Simulation summary

1. Ga₂InSbAs₂(11-20) surface in P3m1, no. 156, 4.3 Å thick: AM05 computed minimum direct band gap 1.675 eV
2. lithium metagallate(100) surface in Pna2₁, no. 33, 8.1 Å thick: DFT (r2SCAN) computed minimum direct band gap 2.461 eV; vs experiment: bulk LiGaO2 (orthorhombic, Pna21): band gap = 5.6 eV
3. gallium(III) antimonide, (110)-cut slab, thickness ≈ 9 Å, As substituted for the outermost Sb: revPBE computed minimum direct band gap 0.826 eV
4. WSSe in P-3m1, no. 164: MS2 computed minimum direct band gap 1.763 eV; vs experiment: WSSe (alloy, P63/mmc): optical gap = 1.77 eV (1 layer, micro-photoluminescence peak)
5. NbTiCN(11-20) surface in P3m1, no. 156, 8.9 Å thick: DFT-PBE (remark: doubtful: the gap is so narrow that the bands may be crossed or inverted) computed minimum direct band gap 0.088 eV
6. chalcopyrite cadmium germanium diarsenide: MS2 (remark: doubtful: the gap is so narrow that the bands may be crossed or inverted) computed minimum direct band gap 0.091 eV; vs experiment: band gap = 0.53 eV (chalcopyrite, 298 K)
7. layered hexagonal aluminium nitride(10-10) surface, 17.2 Å thick: DFT (r2SCAN) computed minimum direct band gap 2.331 eV; vs experiment: AlN (F-43m): smallest direct gap = 5.93 eV (film, spectroscopic ellipsometry)
8. TiHf₂S₆ in C2/m, no. 12, nanosheet, number of layers: 2: rev-vdW-DF2 computed minimum direct band gap 0.576 eV